Computed values

* Fe3GaSi2 [P6/mmm, no. 191]: HSE06 D(E) averaged from about 0.4 eV below to about 0.4 eV above E_F 0.247 states/eV per atom, spin polarization near the Fermi level -27.52 %, maximum site-projected spin moment 2.430 μB
* SrYCuS3 [Cmcm], As substituting for S (5-fold site), 1 in 18: HSE06 (remark: doubtful: it includes the strain energy of another functional's geometry) substitutional energy 3.26 eV
* PtSbS [P213, no. 198], neutral antisite S on the Pt sublattice, relative to the pure elements, supercell of 24 atoms: TM (remark: doubtful: it includes the strain energy of another functional's geometry) defect formation enthalpy ΔH_f 1.55 eV
* Sm2O3 [P-3m1]: PET-OMat-S (machine-learned potential) V/N 15.0 Å³ per atom; vs observed: Sm2O3 (C2/m): volume = 14.97 Å³/atom (diffraction)
* Be2SeTe [I-42d, no. 122]: HSE06 calculated lowest direct bandgap 2.928 eV
* PtPdZn4, (100) film, approximately 8 Å thick, indexed in the ordered unit cell, with Mg on the outermost Zn sites: PBEsol average nearest-neighbour interatomic distance 2.678 Å, thickness t measured between outermost atomic centres 6.889 Å, separation between a replacement atom and the closest atom in the rest of the thin film 2.699 Å
* TiPt7 [I4/mmm, no. 139]: PBEsol+DMFT highest long-lived on-site d-electron moment in the paramagnetic (PM) phase 0.025 μB, max. instantaneous d moment 1.542 μB, m*/m_band 1.007
* TiRh4Zn2Al [P4/mmm]: HSE06 D(E) averaged from about 0.4 eV below to about 0.4 eV above E_F 0.190 states/eV per atom